Simulation summary

Q: What does r2SCAN+rVV10 give for B2 Se4 Zn1 [I-4]?
A: The atomic volume is 18.4 Å3/atom.

Task: estimate the r²SCAN result for 4H-silver.
Answer: atomic volume 17.3 Å3/atom
Experimentally, it has a volume of 18.04 Å³/atom (diffraction).

Q: What does r²SCAN give for Al2 Ca3 F2 O13 Si3 Ti1 [P-1]?
A: The atomic volume is 11.0 Å3/atom.

Task: estimate the r²SCAN result for Li3Pd3Be2 intermetallic [P-62m].
Answer: atomic volume 12.5 Å3/atom

Task: estimate the r²SCAN result for the scandium zirconium nitride Sc5ZrN4 [C2/m].
Answer: atomic volume 14.1 Å3/atom

Q: What does r²SCAN give for the sodium indium telluride NaInTe2 [I-42d]?
A: The atomic volume is 38.3 Å3/atom.
When NaInTe2 (I4/mcm) is measured, the volume is 31.53 Å³/atom (diffraction).

Q: What does r²SCAN give for Na2 P2 S6 [P21/m]?
A: The atomic volume is 24.0 Å3/atom.

Q: What does r2SCAN+rVV10 give for As1 S1 Y1 [Pnma]?
A: The atomic volume is 20.6 Å3/atom.

Task: estimate the r²SCAN result for the titanium niobium tin carbide TiNb3Sn2C2 [P3m1].
Answer: atomic volume 15.7 Å3/atom

Q: What does r²SCAN give for Ge3 Nb2 O9 Zn1 [Cm]?
A: The atomic volume is 13.4 Å3/atom.

Task: estimate the r²SCAN result for the yttrium telluride Y5Te3 [Pnma].
Answer: atomic volume 27.8 Å3/atom

Task: estimate the r²SCAN result for MgZnSn intermetallic [F-43m].
Answer: atomic volume 21.6 Å3/atom

Task: estimate the r2SCAN+rVV10 result for roemerite (Fe3(SO4)4·14H2O).
Answer: atomic volume 8.9 Å3/atom
Measurements on Fe3(SO4)4·14H2O (P-1) find a volume of 9.45 Å³/atom (diffraction).

Q: What does r2SCAN+rVV10 give for Sb2 Se5 Sn2 [P-3m1]?
A: The atomic volume is 27.1 Å3/atom.

Q: What does r²SCAN give for C2 La2 S1 [C2/c]?
A: The atomic volume is 20.8 Å3/atom.

Task: estimate the r²SCAN result for La2ZrS5 [Pnma].
Answer: atomic volume 22.2 Å3/atom
In experiments on it, the volume is 21.71 Å³/atom (100 K, diffraction).